Calculated properties

## TiGeC2 [P63mc], +1.6% equibiaxial strain in (0001)
PBE0 results
theoretical lowest direct bandgap: 2.961 eV

## CdZn3SO3 [Pm], -0.75% equibiaxial strain in (001)
PBEsol results
theoretical lowest direct bandgap: 0.179 eV

## KYTi2O6 [P4/mmm], constrained to the KYHf2O6 lattice
r2SCAN results
theoretical lowest direct bandgap: 2.261 eV

## Mg3ZnSe4 [P-43m], on the lattice of ZnCd3Se4
r2SCAN results
theoretical lowest direct bandgap: 2.527 eV

## Li2ZrTeO6 [R3]
GW (G0W0 from PBEsol) results
theoretical lowest direct bandgap: 5.231 eV

## ordered Ga0.5Al1.5O3 [R3], uniaxially strained by +2% along [11-20], zero transverse strain
PBEsol results
theoretical lowest direct bandgap: 4.570 eV
observed: Ga0.5Al1.5O3 (alloy, R-3c): band gap 7.88 eV (film, XPS energy-loss onset)

## SnGe3O8 [Immm], -2.4% uniaxial strain along [010]
HSE06@PBE results
theoretical lowest direct bandgap: 3.173 eV

## ordered Ti0.5Zr0.5O2 [I-4m2]
PBE results
theoretical lowest direct bandgap: 2.477 eV
observed: Ti0.5Zr0.5O2 (alloy, Pbcn): band gap 3.65 eV (diffuse reflectance at room temperature)